Calculated properties

| crystal | symmetry | case | theory | remark | result | expt. |
|---|---|---|---|---|---|---|
| CuBrI | Cmc2₁, orthorhombic | under 4 GPa | LDA | - | theoretical band gap Eg 0.0 eV | - |
| Hf2Sn2S5Se3 | P3m1 | - | TM | doubtful: it includes the strain energy of another functional's geometry | formation enthalpy -1.0 eV/atom | - |
| AgSbS₂ (silver antimony sulfide) | P4mm, tetragonal | - | PBEsol+D3 | - | volume per atom 21 Å^3/atom | AgSbS2 (C2/c): volume = 23.17 Å³/atom (diffraction) |
| HfSi₃C₄ | Amm2, orthorhombic | - | r²SCAN | - | formation enthalpy -0.2 eV/atom | - |
| Mn2PtAl3 | Pmmm | spins up-up-down-down | LDA | - | magnetic moment per atom 0.0 μ_B/atom | - |
| Sr3Ca3Zn2 | Pmma | - | GGA-PBEsol | - | volume per atom 36 Å^3/atom | - |
| Ba₂MgSe₂F₂ | P-4m2, tetragonal | - | r²SCAN | - | conduction-band effective mass 0.39 mₑ | - |
| SrMoS₄ | I4₁/amd, tetragonal | under biaxial strain of +1.5% in the (001) plane | GGA-PBEsol | - | harmonic mean of the directional hole effective masses 1.825 mₑ; ΔE vs. the undeformed cell 1.657 meV atom⁻¹; mean in-plane stress σ∥ (positive = tensile) 0.749 GPa | - |